GGA-PBEsol gives AgCu [R-3m] a DOS within ~0.2 eV of E<sub>F</sub> of 0.286 states/eV per atom and a Fermi-surface average of v<sub>F</sub> of 12.16 10⁵ m/s.
Experimentally, VBaAs2O8 (P21/c) at ambient pressure has a volume of 13.99 Å³/atom (diffraction). r²SCAN gives VBaAs<sub>2</sub>O<sub>8</sub> [No. 12] (at a pressure of 5 GPa) a mean atomic volume of 13.3 Å3/atom.
r²SCAN predicts that TiN [No. 139] has a DOS within ~0.4 eV of E<sub>F</sub> of 0.411 states/eV per atom.
Experimentally, unstrained WCaO4 (scheelite, I41/a) has a refractive index of 1.92 (at 589 nm, mean index). HSE predicts that scheelite WCaO<sub>4</sub> (+2.25% shear, axes [110] and [001]) has a strong optical absorption onset E<sub>onset</sub> at 10 μm⁻¹ of 6.001 eV, an optical reflectivity at a wavelength of 589 nm of 11.27 %, a refractive index at 589 nm of 2.010, an optical extinction coefficient at a wavelength of 589 nm of 0.000, a refractive index at 193 nm of 2.960 and an optical extinction coefficient at a wavelength of 193 nm of 1.008.
OFR2 predicts that GaTlLi<sub>2</sub>Se<sub>4</sub> [No. 39] has an effective mass of electrons of 0.22 m_e.
PET-OMat-S (machine-learned potential) predicts that BiCu<sub>3</sub> [No. 59] has a mean atomic volume of 16.4 Å3/atom.
When ZrPt8 (I4/mmm) is measured, a = 8.411, c = 3.96 Å (polycrystal, X-ray diffraction at room temperature). r²SCAN gives ZrPt<sub>8</sub> [No. 139] a density of 19.34 g/cc, a mean nearest-neighbour distance of 2.797 Å, a unit cell dimension a of 8.449 Å, a c-axis length of 3.974 Å and an avg. NN distance at the Zr site (12 neighbors) of 2.801 Å.
SOGGA predicts that Pb<sub>3</sub>SeTe<sub>2</sub> [No. 164] has a mean atomic volume of 31.2 Å3/atom.
RPA@PBEsol predicts that PdNi3 [C2/m] (no spin) (remark: doubtful: it includes the strain energy of another functional's geometry) has a relative energy E<sub>rel</sub> (FM-initialized state taken as zero) of 112.4 meV per Ni atom.
HSE06+D3 predicts that montroydite (HgO) [Pnma] (-2.4% biaxial strain in the (010) plane) has a longest Hg bond length in the first coordination shell of 2.029 Å and an ε<sub>zz</sub> (z normal to the (010) plane) of 2.525 %.
r²SCAN gives SrV3O8 [P21/m] a net magnetic moment μ of 0.08 Bohr magnetons per atom.
rev-vdW-DF2 predicts that Bi2Sb4SeTe8 [P3m1] has a formation energy per atom of -0.17 eV/atom.
WC gives Na<sub>3</sub>TeF [No. 221] ((001) plane strained biaxially by +1.5%) a direction-averaged hole mass m<sub>h</sub> (harmonic mean) of 0.777 m_e.
r²SCAN predicts that Mn2PdNiSb2 [R3m] (+1% biaxial strain in the (0001) plane) has a net magnetic moment μ of 1.37 Bohr magnetons per atom.
LDA predicts that AlCu<sub>2</sub>Pt<sub>2</sub>Co [No. 42] has a DOS within ~0.2 eV of E<sub>F</sub> of 0.855 states/eV per atom, a spin polarisation in the vicinity of the Fermi level of -28.41 % and a maximum spin magnetic moment on a single atom of 0.935 μ_B.
r²SCAN gives gamma-Ti<sub>3</sub>O<sub>5</sub> [No. 15] (+4.5% shear, axes [010] and [100]) (remark: doubtful: the average over energy may be far from the value at the Fermi level itself, and can even change the other way) a DOS within ~0.4 eV of E<sub>F</sub> of 0.677 states/eV per atom.